Simulation summary

* rock-salt HfN (space group Fm-3m), spin-orbit: if heavy: the Boltzmann equation for a metal (on r2SCAN's electron-phonon coupling, with PBEsol's spin-orbit correction) phonon-limited resistivity at 300 K 16.33 μΩ cm, phonon-limited resistivity at 300 K along the best direction in r2SCAN, with any correction for spin-orbit coupling 16.33 μΩ cm, ratio of the highest to the lowest resistivity by direction in r2SCAN, with any correction for spin-orbit coupling 1.00, mean free path of electrons at 300 K in r2SCAN, with any correction for spin-orbit coupling 4.3 nm, Drude lifetime of the electrons at 300 K in r2SCAN, with any correction for spin-orbit coupling 3.6 fs, resistivity at 300 K of a square wire 8 nm wide in r2SCAN, with any correction for spin-orbit coupling 22.7 μΩ cm [observed: resistivity 33 μΩ cm (295 K, handbook value)]
* Ge2 Ru2 Sc1 (space group P4/nmm): DFT (r2SCAN) highest vibration at Γ, without the longitudinal shift 315 cm⁻¹, lowest optical vibration -77 cm⁻¹
* Al1 Co4 Cu5 O10 (space group R-3m), gap: HSE06, wavelength: 248, period: 100, width: 30, height: 150: an index that was given by hand (remark: with an index that was given by hand) wire-grid extinction ratio at 248 nm 63.1 dB, wire-grid transmittance at 248 nm 41 %, film's refractive index n at 248 nm 2.76, film's extinction coefficient k at 248 nm 1.59
* Pb1 S2 (10-1) (space group C2/c): r2SCAN+rVV10 surface energy 0.3 J/m²
* C12 Li1 Na1 (space group Immm): DFT (r2SCAN) bulk modulus 141 GPa
* N1 V1 (space group P63/mmc): DFT (r2SCAN) bulk modulus 348 GPa [observed: N1 V1 (B1, Fm-3m): bulk modulus 268 GPa (film on MgO substrate, may not reflect bulk value)]
* Cu2 Sc1 Si2 (space group I4/mmm): DFT (r2SCAN) formation energy -0.5 eV per atom
* Mg1 O1 (space group P63/mmc): hybrid DFT (HSE06) calculated band gap 6.2 eV [observed: Mg1 O1 (rock-salt, Fm-3m): band gap 7.8 eV (approximate)]